First-principles data

InBP2 (space group R3m), (0001) plane strained biaxially by +2% / PBE / volume: 19.1 Å³/atom
Bi2S2Te (space group I41md) / PBE / volume: 36.4 Å³/atom
Co3CAs (space group Cmcm) / PBE / volume: 10.5 Å³/atom
In8Se5S3 (space group P3m1) / PBE+D3(BJ) / volume: 27.8 Å³/atom
D03 Fe3Al / PW91 / volume: 11.8 Å³/atom
Ga3AlP4 (space group Cm), (001) plane strained biaxially by -1.5% / PBE / volume: 20.5 Å³/atom
HfZrSn2S8 (space group Pm) / PET-OMAD-S+D3(BJ) (machine-learned potential) / volume: 20.8 Å³/atom
GaSe (space group Fm-3m) / PBE+D3(BJ) / volume: 20.2 Å³/atom; vs measured: GaSe (P63/mmc): volume = 24.13 Å³/atom (diffraction)
Li2TaNbO6 (space group Pmm2) / SevenNet-l3i5 (machine-learned potential) / volume: 12.8 Å³/atom
TiWAl10 (space group P312) / PBE / volume: 15.8 Å³/atom
PbZnTe2 (space group P3m1) / vdW-DF-cx / volume: 35.7 Å³/atom
RuCoSi4 (space group P4/mmm), under an applied pressure of 16 GPa / MACE-MPA-0 (machine-learned potential) / volume: 12.9 Å³/atom
KYS2 (space group R-3m) / MACE-MPA-0 (machine-learned potential) / volume: 26.3 Å³/atom; vs measured: volume = 25.54 Å³/atom (293 K, diffraction)
LuTaO4 (space group P-4m2), under an applied pressure of 3 GPa / PBE / volume: 11.2 Å³/atom; vs measured: LuTaO4 (P2/c) at ambient pressure: volume = 11.92 Å³/atom (diffraction)
YAl2N3 (space group C2/c) / PET-OMat-S (machine-learned potential) / volume: 10.9 Å³/atom
TaAs (space group P-62m) / PET-MAD-S 1.6 (machine-learned potential) / volume: 20.1 Å³/atom